Computed values

formula & symmetry & system & experiment & functional & remark & result \\
\hline
Ir$_{4}$PbGe$_{3}$ & Pm & - & - & r2SCAN meta-GGA & - & density of states within about 0.4 eV of the Fermi energy 0.403 states/eV per atom \\
Ca$_{2}$IrRhGa & C2 & - & - & DFT (PBEsol) & - & density of states within about 0.4 eV of the Fermi energy 0.475 states/eV per atom; G$_{H}$ 39.74 GPa; polycrystalline Young's modulus (Hill) 104.5 GPa; Hill-averaged Poisson ratio 0.315; longitudinal wave speed c$_{L}$ in a polycrystal 4.449 km/s; S-wave velocity of the polycrystalline material 2.314 km/s \\
BaMgPdZn & R3m & - & - & AM05 & - & density of states within about 0.4 eV of the Fermi energy 0.563 states/eV per atom \\
Ag2SbTe2Se & Cmc21 & - & - & r2SCAN meta-GGA & - & density of states within about 0.4 eV of the Fermi energy 0.643 states/eV per atom \\
Ca$_{2}$Ir$_{4}$ZnGe$_{3}$ & P$\bar{4}$m2 & neutral Ge-on-Ir antisite defect (Ge$_\text{Ir}$) (site 2 of 3), 30 atoms/cell & - & DFT (PBEsol) & - & density of states within about 0.4 eV of the Fermi energy 0.420 states/eV per atom \\
TaPbS$_{2}$ & Cmcm & - & - & DFT (PBEsol) & - & density of states within about 0.4 eV of the Fermi energy 0.335 states/eV per atom \\
L10 CoPt & - & - & ordered moment 1.7 μB (for Co, on a powder) & r2SCAN meta-GGA & - & density of states within about 0.4 eV of the Fermi energy 0.836 states/eV per atom; spin polarization P close to the Fermi level -63.52 %; max. atomic spin moment m$_{s}$ 2.177 μ_B \\
Fe$_{5}$AgGe$_{2}$ & P$\bar{4}$m2 & intermediate pair & - & DFT (PBEsol) & - & density of states within about 0.4 eV of the Fermi energy 0.722 states/eV per atom; spin polarization P close to the Fermi level -19.25 %; total spin magnetic moment of the cell 19.07 μ_B; max. atomic spin moment m$_{s}$ 2.548 μ_B \\
ordered Ca$_{4}$Sb$_{2.5}$P$_{0.5}$ & I$\bar{4}$ & neutral native Sb interstitial (Sb$_\text{i}$), 28 atoms/cell & - & DFT (PBEsol) & - & density of states within about 0.4 eV of the Fermi energy 0.387 states/eV per atom \\
Mo$_{2}$GaC MAX phase & - & Si replacing Ga (Si$_\text{Ga}$), substituted fraction x = 1/8 & - & DFT (PBEsol) & - & density of states within about 0.4 eV of the Fermi energy 0.569 states/eV per atom \\
Hf$_{3}$GaN & Cmcm & neutral H in an interstitial position (H$_\text{i}$), 30 atoms/cell & - & r2SCAN meta-GGA & - & density of states within about 0.4 eV of the Fermi energy 0.448 states/eV per atom \\
MgIrP & P2$_{1}$/c & Rh replacing Ir (Rh$_\text{Ir}$), substituted fraction x = 1/8 & - & r2SCAN meta-GGA & - & density of states within about 0.4 eV of the Fermi energy 0.205 states/eV per atom \\
Ca$_{3}$Ag$_{6}$SnSi$_{5}$ & Fmm2 & - & - & HISS & - & density of states within about 0.4 eV of the Fermi energy 0.242 states/eV per atom \\
Cu3Au-type MnPt$_{3}$ & - & Mg replacing Mn (Mg$_\text{Mn}$), substituted fraction x = 1/8 & - & DFT-LDA & - & density of states within about 0.4 eV of the Fermi energy 0.877 states/eV per atom; spin polarization P close to the Fermi level 37.58 %; total spin magnetic moment of the cell 28.3 μ_B; max. atomic spin moment m$_{s}$ 3.528 μ_B \\
HfTi$_{4}$NbN$_{6}$ & P4mm & neutral Ti-on-Nb antisite defect (Ti$_\text{Nb}$), 48 atoms/cell & - & HISS & - & density of states within about 0.4 eV of the Fermi energy 0.319 states/eV per atom \\
ZrAgAl & P6$_{3}$/mmc & Hg replacing Al (Hg$_\text{Al}$), substituted fraction x = 1/12 & - & r2SCAN+SOC & - & density of states within about 0.4 eV of the Fermi energy 0.679 states/eV per atom \\
BaIn$_{2}$Sb & P4mm & neutral In-on-Ba antisite defect (In$_\text{Ba}$), 32 atoms/cell & - & MS-B86bl & - & density of states within about 0.4 eV of the Fermi energy 0.259 states/eV per atom \\
SrMg$_{2}$Rh$_{2}$ & I4/mmm & Pb replacing Mg (Pb$_\text{Mg}$), substituted fraction x = 1/10 & - & DFT (PBEsol) & - & density of states within about 0.4 eV of the Fermi energy 0.435 states/eV per atom \\
WP2 & C2/m & - & - & HSE06 hybrid DFT & - & density of states within about 0.4 eV of the Fermi energy 0.224 states/eV per atom \\
NbWTe4 & P-3m1 & neutral Nb vacancy, 48-atom cell & - & mBEEF & doubtful: the cells may differ in a second way, such as a distortion that only some of them made, so their differences needn't come from the stated change & density of states within about 0.4 eV of the Fermi energy 0.416 states/eV per atom \\
Hf$_{2}$CuZn$_{6}$ & P$\bar{3}$m1 & neutral Zn-on-Hf antisite defect (Zn$_\text{Hf}$), 27 atoms/cell & - & r2SCAN+SOC & - & density of states within about 0.4 eV of the Fermi energy 0.497 states/eV per atom \\
MgCu2-type CePt$_{2}$ & - & - & - & HSE06 hybrid DFT & - & density of states within about 0.4 eV of the Fermi energy 1.371 states/eV per atom; max. atomic spin moment m$_{s}$ 0.003 μ_B \\
Ti$_{4}$TaAl$_{5}$ & P4/mmm & In replacing Al (In$_\text{Al}$) (site 2 of 3), substituted fraction x = 1/20 & - & r2SCAN+SOC & - & density of states within about 0.4 eV of the Fermi energy 0.728 states/eV per atom \\
Mg$_{2}$HfCu$_{9}$ & R$\bar{3}$m & Li replacing Cu (Li$_\text{Cu}$) (site 1 of 3), substituted fraction x = 1/36 & - & r2SCAN meta-GGA & - & density of states within about 0.4 eV of the Fermi energy 0.471 states/eV per atom \\